Simulation summary

tetragonal Rh2MoO6(001) surface (P4_2/mnm, tetragonal), 4.5 Å thick layer | PBEsol+DMFT | calculated band gap 0.5 eV
Ti5TaRu6 (Immm), (001) surface, 19.5 Å film | DFT (PBEsol) | calculated band gap 0.0 eV
trigonal InSiO3(11-20) surface (P-31m, trigonal), 7.1 Å thick layer | hybrid DFT (HSE06) | calculated band gap 3.8 eV
monoclinic Hg2Zn3Se3Te2(010) surface (Cm, monoclinic), 8.5 Å thick layer | N12-SX | calculated band gap 2.0 eV
MoWO6 (P4mm) | HSE06@PBE | calculated band gap 1.8 eV
tetragonal TiNiGe2(100) surface (P4/nmm, tetragonal), 11.0 Å thick layer | hybrid DFT (HSE06) | calculated band gap 0.0 eV
tetragonal MnFeHfSi2(100) surface (I-4m2, tetragonal), 3.7 Å thick layer | HLE17 | calculated band gap 0.0 eV
tetragonal BeAg2SnSe4(100) surface (I-4, tetragonal), 5.9 Å thick layer | N12-SX | calculated band gap 0.5 eV
NbNi3 (R-3m), (0001) surface, 19.2 Å film | EV93 | calculated band gap 0.0 eV
monoclinic LiGaSSe (Cc, monoclinic) | vdW-DF3-opt2 | calculated band gap 2.4 eV
rhombohedral Hf2VS6 (R-3, rhombohedral) | rVV10 | calculated band gap 0.0 eV
TaMoFe4, (10-10) surface slab, around 8 angstroms thick, outermost iron swapped out for ruthenium | v2-sregTM | calculated band gap 0.0 eV
orthorhombic CoPt2Cu4(010) surface (Immm, orthorhombic), 5.4 Å thick layer | DFT (r2SCAN) | calculated band gap 0.0 eV
tetragonal EuFCl(100) surface (P4/nmm, tetragonal), 6.0 Å thick layer | HSEsol | calculated band gap 2.6 eV
rhombohedral Co2ZnSn4(10-11) surface (R-3m, rhombohedral), 10.8 Å thick layer | DFT (r2SCAN) | calculated band gap 0.0 eV
cubic Sc2ZnGa(110) surface (Fm-3m, cubic), 7.0 Å thick layer | HISS | calculated band gap 0.0 eV
monoclinic HgIn4Sb4Te (Cm, monoclinic) | sX-LDA | calculated band gap 0.0 eV
ThPtIn (P-62m), (10-10) surface, 13.0 Å film | hybrid DFT (HSE06) | calculated band gap 0.0 eV
tetragonal YCu4P2(001) surface (P4_2/mnm, tetragonal), 7.5 Å thick layer | HISS | calculated band gap 0.0 eV
V7Sn (I4/mmm), (100) surface, 6.4 Å film | DFT (r2SCAN) | calculated band gap 0.0 eV
MgHg4STeSe3 (Pm) | hybrid DFT (HSE06) (remark: doubtful) | calculated band gap 0.2 eV
monoclinic digallium pentatelluride (Ga2Te5) (C2/m, monoclinic) | HSE06+D3 | calculated band gap 0.9 eV [lab value: Ga2Te5 (I4/m): smallest direct gap 1.36 eV (film, optical absorption corrected for scattering)]
Ni2Si (Pmmn) | MGGAC | calculated band gap 0.0 eV [lab value: Ni2Si (Pnma): band gap 0 eV (metallic, no gap)]
rhombohedral Sc2Au4ZnGa (R-3m, rhombohedral) | hybrid DFT (HSE06) | calculated band gap 0.0 eV